KLu2FeSe6 (R-3, no. 148)
functional: r2SCAN+rVV10
magnetic moment per atom: 0.3 μB/atom

Fe3PtMn2 (Cmmm, no. 65)
functional: PBEsol
remark: doubtful
magnetic moment per atom: 0.2 μB/atom

NiY2GeO6 (R-3, no. 148)
functional: PBEsol+SOC
magnetic moment per atom: 0.2 μB/atom

MnNiO2 (Cmmm, no. 65)
functional: optB88-vdW
magnetic moment per atom: 1.1 μB/atom

TiPt2Se4Te2 (P-3m1, no. 164)
functional: optB88-vdW
magnetic moment per atom: 0.0 μB/atom

CeSH (P6_3/mmc, no. 194)
functional: rev-vdW-DF2+U
magnetic moment per atom: 0.3 μB/atom

FeTaF6 (Fm-3m, no. 225), under uniaxial strain of -1% in the [001] direction
functional: r2SCAN
magnetic moment per atom: 0.4 μB/atom

WRuCoNi (Pmmm, no. 47), +3% (001) biaxial strain
functional: PBEsol+SOC
magnetic moment per atom: 0.2 μB/atom

molybdenum diselenide (MoSe2) (Pa-3, no. 205)
functional: HSE06
magnetic moment per atom: 0.7 μB/atom

Hf2CrMn2Fe (C2/m, no. 12)
functional: EV93
remark: doubtful
magnetic moment per atom: 0.6 μB/atom

Y2TiNbGe2 (P-4m2, no. 115)
functional: PBEsol
remark: doubtful: two programs disagree under PBEsol
magnetic moment per atom: 0.1 μB/atom

ZnVF6 (R-3m, no. 166)
functional: r2SCAN-L
magnetic moment per atom: 0.1 μB/atom

Fe2CuPt (P4/mmm, no. 123)
functional: r2SCAN
magnetic moment per atom: 1.6 μB/atom

ErInCu4 (F-43m, no. 216), fixed ErAuCu4 cell
functional: r2SCAN
magnetic moment per atom: 0.5 μB/atom

Ni3Pd (Fmmm)
functional: PBEsol
magnetic moment per atom: 0.6 μB/atom
experiment: Ni0.75Pd0.25 (alloy, Fm-3m): saturation moment per atom 0.59 μB

FePd (I41/amd), +0.5% biaxial strain in the (001) plane
functional: LDA
magnetic moment per atom: 1.6 μB/atom
experiment: unstrained FePd (alloy, Fm-3m): saturation moment per atom 1.685 μB (magnetic induction)

SrCuF4 (I4/mcm, no. 140)
functional: LDA
magnetic moment per atom: 0.2 μB/atom

SrVF6 (R-3m, no. 166), fixed BaVF6 cell
functional: PBEsol
magnetic moment per atom: 0.1 μB/atom

Sm2ZnAl (Cmmm)
functional: MS1
magnetic moment per atom: 3.0 μB/atom

ErFe2Si2 (I4/mmm, no. 139), -1% (001) biaxial strain
functional: PBEsol
magnetic moment per atom: 0.7 μB/atom

M'-type gadolinium tantalate, (001) biaxial strain, ε∥ = +2%, ε⊥ = 0
functional: HSE06
magnetic moment per atom: 1.2 μB/atom
experiment: unstrained GdTaO4 (C2/c): saturation moment per atom 1.147 μB (powder, saturating magnetisation at 2 K and 9 T)

full-Heusler Co2FeSi, under uniaxial strain of -1.2% in the [001] direction
functional: OFR2
magnetic moment per atom: 1.4 μB/atom
experiment: unstrained Co2FeSi (L2_1 Heusler, Fm-3m): saturation moment per atom 1.492 μB (5 K, SQUID magnetometry)

MoVS2Se2 (P3m1, no. 156), external pressure of 1 GPa
functional: optB86b-vdW
magnetic moment per atom: 0.1 μB/atom

RbVI6 (C2/m)
functional: r2SCAN
remark: doubtful: it relaxed to a cell whose proportions differ from the given one's by over 8%
magnetic moment per atom: 0.3 μB/atom

Mn2Fe2Ni (I4mm), +1% uniaxial strain along [001]
functional: r2SCAN+rVV10
magnetic moment per atom: 2.8 μB/atom

1T-manganese diselenide, +1.5% (0001) biaxial strain
functional: rVV10
magnetic moment per atom: 1.0 μB/atom
experiment: MnSe2 (P-3m1): saturation moment per atom 1.3 μB (monolayer, film, approximate, MBE-grown on GaSe-seeded GaAs)

Hf2CrN3 (Immm, no. 71), (001) biaxial strain, ε∥ = +1.5%, ε⊥ = 0
functional: PBEsol
magnetic moment per atom: 0.4 μB/atom

CoPdCu2N (P4/mmm, no. 123)
functional: OFR2
magnetic moment per atom: 0.3 μB/atom

L12 Ni3Co (Pm-3m)
functional: WC
magnetic moment per atom: 0.9 μB/atom
experiment: Co0.25Ni0.75 (alloy, Fm-3m): saturation moment per atom 0.89 μB

SrRuTeO6 (P312, no. 149), under uniaxial strain of -0.8% in the [0001] direction
functional: mBJ
magnetic moment per atom: 0.2 μB/atom

MnTl12 (Im-3, no. 204)
functional: HSE06
magnetic moment per atom: 0.4 μB/atom

MnCo5Ni2 (I4/mmm, no. 139), fixed MnCo5Pt2 cell
functional: PBEsol
magnetic moment per atom: 1.6 μB/atom